When Mo₅W₂Ta [P4/mmm] is calculated with PET-OMat-S (machine-learned potential), the formation energy per atom is -0.07 eV atom⁻¹.
We ran PBEsol+SOC on Rh₂LaSi₂ [I4/mmm] (on the lattice of URh2Si2) and found that its N(E) within ~0.4 eV of EF is 0.489 states/eV per atom.
When WCrPt6 [Pmm2] is calculated with DFT-PBEsol, the formation energy per atom is -0.24 eV atom⁻¹.
When PtIrRuMo₃ [Amm2] (+2.4% uniaxial strain along [001], other dimensions held) is calculated with DFT-PBEsol, the N(E) within ~0.4 eV of EF is 0.802 states/eV per atom and the uniaxial tensile stress (negative in compression) is 10.60 GPa.
We ran DFT-PBEsol on high-pressure clinoenstatite (MgSiO₃) [C2/c] and found that its effective mass of electrons is 0.41 m_0.
We ran DFT-HSE06 on Bi₄CsTe₆ [C2/m] (+2% biaxial strain in the (100) plane) and found that its V/N is 39.0 A^3/atom. Experimentally, unstrained Bi4CsTe6 (C2/m) has a volume of 36.49 Å³/atom (293 K, diffraction).
When ordered Hg₀.₂Zn₀.₈S₀.₄Te₀.₆ [R3m] (+0.5% biaxial strain in the (0001) plane) is calculated with DFT-r2SCAN, the V/N is 26.2 A^3/atom.
When ordered GaP₀.₆As₀.₄ [C2] (-3% biaxial strain in the (010) plane) is calculated with HSE06@PBE, the theoretical band gap Eg is 1.78 eV. Experimentally, unstrained GaP0.6As0.4 (alloy, F-43m) has a band gap of 2.1 eV (300 K).